formula, symmetry, system, theory, remark, result, experiment
Ba₂ZrSnO₆, "Fm3̄m, no. 225", uniaxial strain ε = -0.75% along [111], PBE, -, cell volume per atom 14.8 A^3/atom, -
RbGaF₄, "I4̄m2, no. 119", -, PBE, -, E_f -2.67 eV per atom, -
ordered Sr₀.₅Ca₀.₅TaO₃, "I4̄2m, no. 121", "(110) biaxial strain, ε = -1.5%", PBEsol, -, cell volume per atom 12.3 A^3/atom, -
BaPbTi2O6, Pmm2, +3% biaxial strain in the (100) plane, PBE, -, largest Ti–ligand distance in the first coordination shell 2.082 angstrom; (100) out-of-plane strain -2.053 %, -
ordered ZnS₀.₈Se₀.₂, "R3m, no. 160", -, LAK, -, conduction-band effective mass 0.21 mₑ, -
YGaInN3, P3m1, -, HSE06, -, computed smallest valence-to-conduction band gap at the same k-point 2.548 eV, -
CuSnO₂, "P4mm, no. 99", -, vdW-DF2, -, DOS within ~0.2 eV of EF 0.410 states/eV per atom; mean Fermi speed 3.314 10⁵ m/s, -
Sb3B5N8, P3m1, -, LDA, -, E_f -0.03 eV per atom, -
PtIr3Ge4, Pm, -, PBE, -, E_f -0.32 eV per atom, -
HfMoN2, P-6m2, -, PET-OMat-S (machine-learned potential), without LO-TO splitting, top zone-centre optical mode 578 cm^-1, -
BiAlO3, R3m, +1% biaxial strain in the (0001) plane, HSE06@PBE, -, computed band gap 4.01 eV, -
ScBa₂TaO₆, "Amm2, no. 38", -, PBEsol, doubtful, mh* (harmonic average over directions) 1.641 mₑ, -
wurtzite ZnO, P63mc, +2.4% uniaxial strain along [0001], PBE, -, computed band gap 0.66 eV, unstrained ZnO (P63mc): band gap = 3.2 eV (300 K)
InGa4As5, I-4m2, -, r2SCAN, -, mh* (harmonic average over directions) 0.096 mₑ, -
ordered Cd₀.₈Zn₀.₂Te, "Imm2, no. 44", -, r2SCAN, -, cell volume per atom 33.8 A^3/atom, -
MoFe₂B₄, "Immm, no. 71", uniaxial strain ε = -0.5% along [010], LDA, -, DOS within ~0.2 eV of EF 0.595 states/eV per atom; DOS spin polarization near EF -56.27 %; largest on-site spin moment 0.649 μ_B, -
bismuth sesquioxide, "P4̄b2, no. 117", -, r2SCAN, -, cell volume per atom 18.5 A^3/atom, volume = 16.88 Å³/atom (diffraction)
hcp elemental rhodium, -, external pressure of 6 GPa, LDA, without LO-TO splitting, top zone-centre optical mode 271 cm^-1, -
In₅PdSn₂, "Pmm2, no. 25", -, PBE, -, DOS within ~0.2 eV of EF 0.432 states/eV per atom, -
InAu₂Sb₃, "P3m1, no. 156", -, rev-vdW-DF2, -, computed band gap 0.00 eV, -
α-titanium, "P6₃/mmc, no. 194", -, PBEsol, -, lattice parameter along the a axis 2.899 angstrom; c-axis lattice parameter 4.581 angstrom; ρ 4.766 g/cm³; average distance from each atom to its closest neighbor 2.837 angstrom, "a = 2.95, c = 4.681 Å (α (hcp), XRD), density = 4.5 g/cm³ (wire)"
Ti₂VMoSi₈, "C222, no. 21", -, r2SCAN, -, computed band gap 0.00 eV, -
Eu₂Ir₃Zn₁₀, "P4/mbm, no. 127", -, PBE+U, -, total magnetic moment per atom 0.96 μB/atom, -
indium gallium zinc oxide, "R3m, no. 160", -, revTPSS, -, computed band gap 1.08 eV, InGaZnO4 (R-3m): band gap = 3.5 eV (single crystal)